Q: What does GGA-PBEsol give for ZnLi2GeTe4 in I-42m, tetragonal?
A: The volume is 28.7 Å³/atom.

Task: estimate the MACE-MPA-0 (machine-learned potential) result for CuCeOTe in P4/nmm, tetragonal.
Answer: volume 19.6 Å³/atom

Task: estimate the PET-OMat-S (machine-learned potential) result for SnInCu in P63mc, hexagonal.
Answer: volume 22.3 Å³/atom

Q: What does GFN1-xTB (tight binding) give for SnSiGe2 in P3m1 (at 4.5 GPa)?
A: The volume is 24.1 Å³/atom.

Q: What does PET-OMat-S (machine-learned potential) give for SnPd4Y2Si3 in Amm2, orthorhombic?
A: The volume is 18.5 Å³/atom.

Q: What does SOGGA give for SnGe5 in Cm?
A: The volume is 24.4 Å³/atom.

Q: What does Stillinger-Weber (force field) give for Cd4Se3Te in Cm?
A: The volume is 29.2 Å³/atom.

Q: What does r2SCAN+D4 give for AgNCO in Cmcm, orthorhombic (-0.8% isotropic strain within the (010) plane)?
A: The volume is 14.6 Å³/atom.

Q: What does MACE-MPA-0+D3(BJ) (machine-learned potential) give for Cd2HgZn3S6 in P3m1?
A: The volume is 22.4 Å³/atom.

Task: estimate the WC result for 4H-zinc sulfide in P63mc, hexagonal (+0.8% uniaxial deformation along [0001]).
Answer: volume 19.1 Å³/atom
Experiment gives unstrained ZnS (4-layer polytype, P63mc) a volume of 19.81 Å³/atom (diffraction).

Q: What does GGA-PBEsol give for ZnPdLuYO6 in R3, rhombohedral?
A: The volume is 11.6 Å³/atom.

Task: estimate the SOGGA result for In2IrLa in Cmcm, orthorhombic.
Answer: volume 22.4 Å³/atom